First-principles data

Formula	Space group	Case	Method	Remark	Highest-frequency Γ mode without LO–TO splitting [cm⁻¹]	experiment
chalcopyrite copper indium selenide	I-42d, tetragonal	external pressure of 2 GPa	DFT (r2SCAN)	without LO-TO splitting	222	CuInSe2 (I-42d) at ambient pressure: highest zone-centre phonon = 212 cm⁻¹ (unpolarised far-infrared reflectivity)
orthorhombic ordered Ge0.25Si0.75	Fmm2, orthorhombic	-	Tersoff (force field)	without LO-TO splitting	550	Ge0.25Si0.75 (diamond-type random alloy, Fd-3m): highest zone-centre phonon = 502 cm⁻¹ (film, 300 K, Raman scattering)
CaF2-type nickel disilicide	-	+2% [111] uniaxial strain, lateral dimensions fixed	DFT-PBE	without LO-TO splitting	306	-
rhombohedral barium mercury sulfide BaHgS2	R-3m, rhombohedral	-	DFT-PBEsol	without LO-TO splitting	371	-
Re3MoO12	P4/mmm	-	PET-OMat-S (machine-learned potential)	without LO-TO splitting	1040	-
orthorhombic lead titanium tin oxide Pb2TiSnO6	Pmm2, orthorhombic	-	SevenNet-0 (machine-learned potential)	without LO-TO splitting	682	-
As2Se3 (arsenic(III) selenide)	-	two-dimensional crystal, in-plane strain: +1.6%, biaxial	DFT-PBEsol	without LO-TO splitting	289	-
ScInN2	R-3m	+3% biaxial strain in the (10-10) plane, other dimensions held	DFT-PBEsol	without LO-TO splitting	536	-
cubic aluminum cobalt oxide AlCoO3	Pm-3m, cubic	-	SevenNet-l3i5 (machine-learned potential)	without LO-TO splitting	666	-
orthorhombic Ni3SSe2	Cmcm, orthorhombic	-	DFT-PBE	without LO-TO splitting	351	-
hexagonal diamond Si	P63/mmc	+1% biaxial strain in the (10-10) plane, other dimensions held	LAK	without LO-TO splitting	515	unstrained Si (4-layer polytype, P63/mmc): highest zone-centre phonon = 516 cm⁻¹ (powder, Raman at room temperature)
tetragonal titanium gallium aluminum antimonide TiGaAl2Sb4	P-4m2, tetragonal	-	PET-OMat-S (machine-learned potential)	without LO-TO splitting	314	-
dhcp aluminium	-	-	DFT-PBE	without LO-TO splitting	314	-
Ga2AlSbAs2	P3m1	-3% uniaxial strain along [11-20], other dimensions held	PET-OMat-S+D3(BJ) (machine-learned potential)	without LO-TO splitting	373	-
monoclinic yttrium gallium aluminum nitride YGa2AlN4	P2/m, monoclinic	-	DFT (LDA)	without LO-TO splitting	711	-
coesite (silicon dioxide)	-	biaxially strained by -4.5% in the (001) plane	MACE-MPA-0 (machine-learned potential)	without LO-TO splitting	1292	unstrained SiO2 (rutile (stishovite), P42/mnm): highest zone-centre phonon = 967 cm⁻¹ (Raman scattering)